Task: estimate the hybrid DFT (HSE06) result for orthorhombic HfNi4Si4TiZr (space group Imm2, no. 44).
Answer: bulk elastic modulus 186 GPa

Task: estimate the r2SCAN+rVV10 result for CrB-type GeY(1 0 0) (space group Cmcm, no. 63) (10.6 Å thick film) (remark: doubtful: it includes the strain energy of another functional's geometry).
Answer: γ_surf 1.77 J/m^2

Q: What does mBEEF give for Be substituting for Sb in tetradymite-type Sb2SeTe2 (space group R-3m) (1 in 14) (remark: doubtful: it includes the strain energy of another functional's geometry)?
A: The substitutional energy is 0.25 eV.

Task: estimate the DFT-PBEsol result for a neutral Ga-on-Rh antisite defect (5-fold site) in tetragonal GaGe4Rh3Y2 (space group P-4m2, no. 115) (relative to the pure elements, supercell of 30 atoms).
Answer: E_f 0.85 eV

Q: What does DFT (r2SCAN) give for tetragonal Al4CoRu3 (space group I4/mmm, no. 139)?
A: The DOS within ~0.2 eV of EF is 0.607 states/eV per atom.

Q: What does HSE06+D3 give for monoclinic Hf2Se6Sn (space group C2/m, no. 12)?
A: The lattice parameter along the a axis is 14.25 Å, the unit-cell edge length b is 3.756 Å, the cell length c is 9.214 Å, the calculated density is 6.693 g/cm^3, the mean distance to the closest neighbouring atom is 2.643 Å and the conventional unit cell angle β is 107.2 deg.

Q: What does DFT (r2SCAN) give for substitutional Sb on the Po site in tetragonal FrLiPo2Zn (space group I-4m2, no. 119) (1 of 10 replaced)?
A: The substitutional energy is 1.42 eV.

Q: What does DFT (r2SCAN) give for C15 Co2Ti (remark: doubtful)?
A: The cell volume per atom is 12.4 Å³ per atom.
In experiments on it, the volume is 12.55 Å³/atom (diffraction).

Task: estimate the DFT-PBEsol result for orthorhombic GaSc2Te(0 1 0) (space group Cmcm, no. 63) (11.0 Å thick film).
Answer: workfunction 3.89 eV

Q: What does MACE-MPA-0 (machine-learned potential) give for tetragonal Na4NpO5 (space group I4/m, no. 87)?
A: The Voigt–Reuss–Hill shear modulus is 28.14 GPa, the E_VRH is 70.24 GPa, the single-crystal elastic constant C11 is 53.53 GPa, the single-crystal elastic constant C12 is 27.50 GPa, the single-crystal elastic constant C13 is 39.14 GPa and the single-crystal elastic constant C33 is 153.9 GPa.

Q: What does r2SCAN+rVV10 give for the (10-11) surface of YFe6Si6 (space group P6/mmm) (11.1 Å film)?
A: The workfunction is 4.73 eV.

Q: What does DFT (LDA) give for monoclinic CdPbRb4SnZn (space group Cm, no. 8) (remark: doubtful: the gap is so narrow that the bands may be inverted)?
A: The reciprocal of the direction-averaged inverse hole effective mass is 0.801 m_0.